r2SCAN+SOC gives SnAlMo4 (I422, tetragonal) an atomic volume of 17 Å³/atom. PET-OMat-S (machine-learned potential) predicts that ZrFe5B2 (Immm) has an atomic volume of 11 Å³/atom. DFT (r2SCAN) gives MgSc2SiS6 (R-3) an atomic volume of 20 Å³/atom. PET-OMat-S (machine-learned potential) predicts that Mn6S3SeTe2 (Cm, monoclinic) has an atomic volume of 26 Å³/atom. PET-OMat-S (machine-learned potential) predicts that InAu2Sb (P-1, triclinic) has an atomic volume of 23 Å³/atom. B3PW91 predicts that rock-salt SnSe (under 2 GPa) has an atomic volume of 26 Å³/atom. Experimentally, SnSe (Fm-3m) at ambient pressure has a volume of 27.27 Å³/atom (diffraction). DFT (r2SCAN) gives Ca2GeO4 (Ama2) an atomic volume of 13 Å³/atom. As measured, Ca2GeO4 (Pnma) has a volume of 14.46 Å³/atom (295 K, diffraction). hybrid DFT (HSE06) predicts that Ga8IrCu3 (Pm-3m, cubic) has an atomic volume of 17 Å³/atom. MACE-MPA-0+D3(BJ) (machine-learned potential) predicts that In2O2ClBr (Pmm2) has an atomic volume of 21 Å³/atom. DFT-PBEsol predicts that Al2CrNb3C2 (P3m1, trigonal) has an atomic volume of 13 Å³/atom. PET-OMat-S (machine-learned potential) predicts that MnMgSi (P4/nmm, tetragonal) (+2.4% [001] uniaxial strain) has an atomic volume of 16 Å³/atom. GFN1-xTB (tight binding) predicts that PtZr3S6Se2 (R-3m) (+0.8% uniaxial strain along [0001]) has an atomic volume of 23 Å³/atom. r2SCAN+rVV10 gives NbBiSn2O6 (R3, rhombohedral) (+3% [11-20] uniaxial strain) an atomic volume of 18 Å³/atom. MACE-MPA-0 (machine-learned potential) predicts that In2CuAuO2Se2 (P-4m2, tetragonal) has an atomic volume of 18 Å³/atom. PET-OMat-S (machine-learned potential) predicts that Mo2RuSiN2 (P4mm, tetragonal) has an atomic volume of 12 Å³/atom. PET-MAD-S 1.6 (machine-learned potential) gives ordered Ba0.2Sr0.8O (C2/m, monoclinic) an atomic volume of 18 Å³/atom. DFT (r2SCAN) gives ordered Si0.75Ge0.25C (Cm, monoclinic) (Cm ordering, 38% unlike pairs) an atomic volume of 11 Å³/atom. DFT-PBEsol gives Sr2Zn3Al5 (P-4m2) (+1.5% biaxial strain in the (110) plane) an atomic volume of 21 Å³/atom. SevenNet-l3i5 (machine-learned potential) gives Ni2GdP2 (I4/mmm, tetragonal) an atomic volume of 14 Å³/atom. DFT-PBEsol predicts that Ti4O5 (I4/m, tetragonal) (+2% (001) biaxial strain) has an atomic volume of 10 Å³/atom. DFT (r2SCAN) gives AgC2N3 (Pnma, orthorhombic) (-3% (001) biaxial strain) an atomic volume of 14 Å³/atom. When unstrained AgC2N3 (Pnma) is measured, the volume is 14.53 Å³/atom (diffraction). hybrid DFT (HSE06) gives ordered In0.5Al0.5WO4 (P-3m1, trigonal) an atomic volume of 17 Å³/atom. DFT (r2SCAN) predicts that Sn6Ba (Cmcm, orthorhombic) has an atomic volume of 34 Å³/atom. hybrid DFT (HSE06) gives Li3PSe4 (Pmn2_1, orthorhombic) (-0.8% (010) biaxial strain) an atomic volume of 23 Å³/atom. PET-OMat-S+D3(BJ) (machine-learned potential) gives ordered Hf0.75Zr0.25S2 (R-3m, rhombohedral) an atomic volume of 22 Å³/atom. DFT (r2SCAN) gives PtRuGeSi (Pm) an atomic volume of 15 Å³/atom. hybrid DFT (HSE06) gives FeSi-type RuSi (-0.75% (111) biaxial strain) an atomic volume of 13 Å³/atom. DFT-PBEsol predicts that Sn3Pb4S7 (Imm2, orthorhombic) (-3% [100] uniaxial strain) has an atomic volume of 25 Å³/atom. DFT (r2SCAN) predicts that Sc5C3N (P6_3mc, hexagonal) has an atomic volume of 16 Å³/atom. DFT-PBEsol predicts that Pd2Co2Hf3Si5 (Pmm2, orthorhombic) has an atomic volume of 16 Å³/atom. PET-OMat-S (machine-learned potential) predicts that Zn3Cd5Se4Te4 (Cm) has an atomic volume of 31 Å³/atom. DFT (r2SCAN) gives In2Cu3 (C2/m, monoclinic) an atomic volume of 16 Å³/atom.